| compound | symmetry | observed | method | theoretical least direct gap [eV] |
|---|---|---|---|---|
| polar corundum FeGaO3 | - | FeGaO3 (rhombohedral, R3c): band gap = 2.26 eV (film, nanostructure, UV-vis absorption) | HSE | 3.84 |
| Cu2O3 | R-3c | - | r2SCAN+U | 0.97 |